DFT results

PET-OMAD-S (machine-learned potential) predicts that AlGa3As4 (Pm) has a cell volume per atom of 22.8 Å³ per atom. DFT-PBEsol gives Ca3CrReSe7 (I4mm, No. 107) a cell volume per atom of 24.0 Å³ per atom. When unstrained CuH (P63mc) is measured, the volume is 8.36 Å³/atom (diffraction). DFT-PBE predicts that CuH (P63mc) (+1% biaxial strain in the (10-10) plane) has a cell volume per atom of 8.1 Å³ per atom. Experiment gives LaTe (Fm-3m) a volume of 32.91 Å³/atom (diffraction). CHGNet 0.3.0 (machine-learned potential) predicts that rock-salt lanthanum monotelluride has a cell volume per atom of 34.2 Å³ per atom. DFT-r2SCAN gives BaSrHfTiO6 (Pmmm, No. 47) (under biaxial strain of -1% in the (100) plane) a cell volume per atom of 13.1 Å³ per atom. DFT-PBE predicts that Zn2GaAl3O8 (Cm) has a cell volume per atom of 10.4 Å³ per atom. DFT-PBEsol predicts that LiCu3 (I4/mmm) has a cell volume per atom of 11.6 Å³ per atom. As measured, Hf (P63/mmc) has a volume of 22.38 Å³/atom (diffraction). DFT-PBE gives hcp Hf (P63/mmc) a cell volume per atom of 22.4 Å³ per atom.